Computed values

According to r2SCAN+rVV10, monoclinic BiI<sub>3</sub> (space group C2/m, monoclinic) has a theoretical band gap of 1.88 eV. When BiI3 (rhombohedral R-3) is measured, the optical gap is 1.67 eV (single crystal).

According to HSE06, hexagonal KTaSe<sub>2</sub> (space group P-6m2, hexagonal) has a theoretical band gap of 1.08 eV.

According to r2SCAN, trigonal Li<sub>2</sub>AgBr<sub>3</sub> (space group P-3m1, trigonal) has a theoretical band gap of 3.41 eV.

According to HSE06, hexagonal RbLiBeF<sub>4</sub> (space group P6<sub>3</sub>, hexagonal) has a theoretical band gap of 9.29 eV.

At the HSE06 level, monoclinic TlBaScBr<sub>6</sub> (space group P2<sub>1</sub>, monoclinic) shows a theoretical band gap of 4.19 eV.

At the optB86b-vdW level, hexagonal AuSiP (space group P-6m2, hexagonal) shows a theoretical band gap of 0.67 eV.

According to HSE06, CsRb2(BH4)3 (space group Imm2) has a theoretical band gap of 6.86 eV.

According to HSE06, KMgHF2 (space group Pmma) has a theoretical band gap of 6.16 eV.

According to r2SCAN, A15 Zr3Sn (space group Pm-3n) has a theoretical band gap of 0.00 eV. Experiment gives it a band gap of 0 eV (A15, a metal, no gap).

At the r2SCAN level, Nb2BaKN4 (space group No. 99) shows a theoretical band gap of 0.00 eV.

At the r2SCAN+rVV10 level, trigonal Cs<sub>2</sub>CeBr<sub>6</sub> (space group P-31m, trigonal) shows a theoretical band gap of 1.48 eV.

At the an optimally tuned hybrid with spin-orbit coupling level, rock-salt AgCl (space group Fm-3m, cubic) shows a theoretical band gap of 3.63 eV. When it is measured, the band gap is 3.25 eV (indirect).

According to DD-r2SCANH with spin-orbit coupling, tetragonal CaLa<sub>2</sub>Te<sub>4</sub> (space group I-42d, tetragonal) has a theoretical band gap of 1.76 eV.

According to HSE06, rhombohedral Na<sub>4</sub>CdAs<sub>2</sub> (space group R-3m, rhombohedral) has a theoretical band gap of 1.03 eV.

At the DD-r2SCANH with spin-orbit coupling level, monoclinic Ba<sub>2</sub>LaTaO<sub>6</sub> (space group C2/m, monoclinic) shows a theoretical band gap of 6.02 eV.

According to DD-r2SCANH with spin-orbit coupling, monoclinic LiInGeS<sub>4</sub> (space group Pc, monoclinic) has a theoretical band gap of 4.21 eV.

At the GW (G0W0 from r2SCAN) level, double perovskite Ba<sub>2</sub>YNbO<sub>6</sub> shows a theoretical band gap of 4.90 eV. In experiments on it, the band gap is 3.8 eV (powder, diffuse reflectance).

According to HSE06, trigonal YAgPo<sub>2</sub> (space group P3m1, trigonal) has a theoretical band gap of 1.29 eV.

According to GW (G0W0 from r2SCAN), orthorhombic Li<sub>4</sub>ScTaO<sub>6</sub> (space group Immm, orthorhombic) has a theoretical band gap of 5.90 eV.

At the r2SCAN level, Mn2AgHg (space group Fm-3m) shows a theoretical band gap of 0.00 eV.

According to PBEsol, TlBa3N (space group No. 194) has a theoretical band gap of 0.00 eV.

At the HSE06 level, trigonal Ge<sub>2</sub>I<sub>3</sub>Cl (space group P3m1, trigonal) shows a theoretical band gap of 2.28 eV.

At the HSE06 level, tetragonal Na<sub>5</sub>LiO<sub>2</sub>Se (space group P4/mmm, tetragonal) shows a theoretical band gap of 2.31 eV.

At the HSE06 level, K2ZnO2 (space group Ibam) shows a theoretical band gap of 3.81 eV.

According to DD-RSH-CAM with spin-orbit coupling, tetragonal Rb<sub>2</sub>SeCl<sub>4</sub> (space group P4/mmm, tetragonal) has a theoretical band gap of 4.84 eV.

At the HSE06 level, orthorhombic BiSeI (space group Pnma, orthorhombic) shows a theoretical band gap of 1.59 eV. Measurements on BiSeI (Pnma) find an optical gap of 1.28 eV (optical absorption).

At the HSE06 level, rhombohedral BiInF<sub>6</sub> (space group R-3, rhombohedral) shows a theoretical band gap of 5.77 eV.

According to an optimally tuned hybrid with spin-orbit coupling, InCsSBr2 (space group No. 64) has a theoretical band gap of 4.72 eV.

According to HSE06, monoclinic N<sub>2</sub>S<sub>3</sub>O (space group Cc, monoclinic) has a theoretical band gap of 3.07 eV.

At the r2SCAN level, tetragonal RbAuN<sub>4</sub> (space group I4/mmm, tetragonal) shows a theoretical band gap of 1.93 eV.

At the HSE06 level, ThRhSb (space group F-43m) shows a theoretical band gap of 1.18 eV.

At the HSE06 level, orthorhombic YScS<sub>3</sub> (space group Pnma, orthorhombic) shows a theoretical band gap of 2.76 eV.